crystal	space group	case	expt.	functional	result
Sr2NiMoO6	I4/m	-	ordered moment = 1.88 μB (for Ni, at 20 K, by neutron diffraction, on a powder)	r2SCAN+rVV10	largest spin moment on one atom 1.671 μB
Mn2SbCl	P4mm	-	-	TPSS	largest spin moment on one atom 3.610 μB
MnBi2Te4	R-3m	+1.5% biaxial strain in the (0001) plane	unstrained MnBi2Te4 (R-3m): ordered moment = 4.04 μB (for Mn, 10 K, neutron powder diffraction)	rev-vdW-DF2	largest spin moment on one atom 4.181 μB; energy relative to the unstrained cell 2.697 meV/atom; mean in-plane stress, positive in tension 0.926 GPa
ZrVSe4	P4/mmm	-	-	PBE	largest spin moment on one atom 2.423 μB
Hg2Mn3O8	C2/m	-	-	PBEsol	largest spin moment on one atom 2.425 μB
CsCrP2Se7	C2	uniaxial [100] strain of +0.5%	-	PBEsol	largest spin moment on one atom 2.870 μB
KCr3O8	C2/m	uniaxial [001] strain of -1%	-	PBE	largest spin moment on one atom 2.660 μB
BeCo2O3	Imm2	-2% (001) biaxial strain	-	PBE	largest spin moment on one atom 2.208 μB; energy relative to the unstrained cell 3.668 meV/atom; mean in-plane stress, positive in tension -2.782 GPa
RbFeTe2	C2/c	-1.5% (100) biaxial strain	-	PBE	largest spin moment on one atom 2.901 μB; energy relative to the unstrained cell 1.231 meV/atom; mean in-plane stress, positive in tension -0.350 GPa
Hf2TiVO8	Cm	-	-	r2SCAN+rVV10	largest spin moment on one atom 0.995 μB
MnO	I-4m2	+0.75% (001) biaxial strain	unstrained MnO (Fm-3m): ordered moment = 5 μB (for Mn, neutron diffraction)	PBE+U	largest spin moment on one atom 4.428 μB
Ge2MoCrTe6	-	2D sheet, +0.5% in-plane uniaxial strain perpendicular to the shortest lattice vector	-	rVV10	largest spin moment on one atom 3.145 μB
ZrTi3Co4	P4/mmm	-	-	PBE	largest spin moment on one atom 0.920 μB
Rh4Ni4Zn5C4	Cmmm	-	-	PBE	largest spin moment on one atom 0.000 μB
La4AgNiO8	Cmmm	-	-	PBE+U	largest spin moment on one atom 1.610 μB
Na2CrSiO5	Pmmn	-	-	r2SCAN	largest spin moment on one atom 2.010 μB